## Al, -0.8% biaxial strain in the (111) plane
AM05 results
DOS within ~0.2 eV of E_F: 0.387 states/eV per atom
Fermi velocity averaged over the Fermi surface: 14.90 10⁵ m/s
unscreened plasma energy averaged over polarisation directions: 12.37 eV
intraband plasma frequency ω_p (E ∥ ab): 12.28 eV
Drude plasma frequency for light polarized along c: 12.56 eV
⟨ρλ⟩ (orientational average): 5.077 10⁻¹⁶ Ω m²
observed: unstrained Al (Fm-3m): plasma energy 15.1 eV (Drude plasma energy), plasma energy 14.76 eV (Drude fit to measurements, epsilon infinity taken as 1), plasma energy 12.5 eV (by fitting optical data), product of resistivity and mean free path 7.6 10⁻¹⁶ Ω m² (single crystal, by Fuchs' model, residual resistivity against thickness)

## hcp Zn
LDA results
DOS within ~0.2 eV of E_F: 0.161 states/eV per atom
Fermi velocity averaged over the Fermi surface: 15.09 10⁵ m/s

## NaCl-type YSe
GGA-PBEsol results
DOS within ~0.2 eV of E_F: 0.490 states/eV per atom
Fermi velocity averaged over the Fermi surface: 8.539 10⁵ m/s
arithmetic mean of the Voigt and Reuss shear moduli: 36.07 GPa
Young's modulus (Voigt–Reuss–Hill average): 95.15 GPa
c11: 222.9 GPa
c12: 20.04 GPa

## CrB-type CaSi (Cmcm)
optB86b-vdW results
DOS within ~0.2 eV of E_F: 0.446 states/eV per atom
Fermi velocity averaged over the Fermi surface: 3.682 10⁵ m/s

## TiAlN2 (P4/nmm), on the lattice of ScAlN2
SCAN results
DOS within ~0.2 eV of E_F: 0.244 states/eV per atom

## In2PSb (R3m), on the lattice of In2PAs
GGA-PBEsol results
DOS within ~0.2 eV of E_F: 0.038 states/eV per atom

## LaCuSi (P6_3/mmc)
GGA-PBEsol results
remark: doubtful
DOS within ~0.2 eV of E_F: 0.473 states/eV per atom
product of resistivity and electron mean free path along the c direction: 67.92 10⁻¹⁶ Ω m²

## Mo3Ag (Pm-3n)
GGA-PBEsol results
DOS within ~0.2 eV of E_F: 0.778 states/eV per atom
arithmetic mean of the Voigt and Reuss shear moduli: 67.46 GPa
Young's modulus (Voigt–Reuss–Hill average): 185.4 GPa
c11: 441.1 GPa
c12: 148.8 GPa
c44: 37.82 GPa